crystal; symmetry; case; method; remark; result; measured
BaMgAsBr; P4/nmm; +2% biaxial strain in the (110) plane; DD-r2SCANH+SOC; -; calculated band gap 2.36 eV; -
trigonal Ba3Al2MoO9; P-3m1, trigonal; 2 GPa; PET-OMAD-S (machine-learned potential); -; volume 12.1 Å³/atom; -
tetragonal Sc4Au4CuAg3; I4mm, tetragonal; -; DFT (r2SCAN); -; volume 18.0 Å³/atom; -
pyrophanite (MnTiO3); -; -; MACE-MPA-0 (machine-learned potential); -; volume 11.4 Å³/atom; volume = 10.89 Å³/atom (diffraction)
tetragonal YAsO2F2; P-4m2, tetragonal; -; DFT-LDA; -; volume 11.9 Å³/atom; -
rhombohedral InGaPSb; R3m, rhombohedral; under uniaxial strain of +2.4% in the [0001] direction; DFT (r2SCAN); -; mean transverse strain -0.498 %; -
tetragonal Sc3GaAlN5; I4mm, tetragonal; -; SCAN; -; calculated band gap 0.75 eV; -
VNi2Al; Fm-3m; -; AM05; -; volume 11.8 Å³/atom; -
Pb5S4Te; R-3m; -; hybrid DFT (HSE06); -; volume 28.0 Å³/atom; -
MgTi2Cu3; P4/mmm; on the lattice of MgTi2Pd3; DFT (PBEsol); -; net magnetic moment 0.19 μB/atom; -
Li2TiCrS4; P2/m; -; optB86b-vdW; doubtful: it includes the strain energy of another functional's geometry; formation energy -1.33 eV/atom; -
orthorhombic V4CN3; Pmm2, orthorhombic; -; MACE-MPA-0 (machine-learned potential); -; formation energy -0.81 eV/atom; -
triclinic LuMoO4Br; P-1, triclinic; under uniaxial strain of +1.6% in the [001] direction; hybrid DFT (HSE06); without LO-TO splitting; highest zone-center phonon frequency 987 cm-1; -
monoclinic AgSr2LaSe4; P2/m, monoclinic; -; HISS; -; lowest optical phonon at the zone centre (negative if imaginary) -25.89 cm⁻¹; -
tetragonal UNBr; P4/nmm, tetragonal; -; hybrid DFT (HSE06); -; largest spin moment on one atom 1.559 μB; -
rhombohedral Ga3AlP2Bi2; R3m, rhombohedral; -; DFT (PBEsol); -; formation energy -0.05 eV/atom; -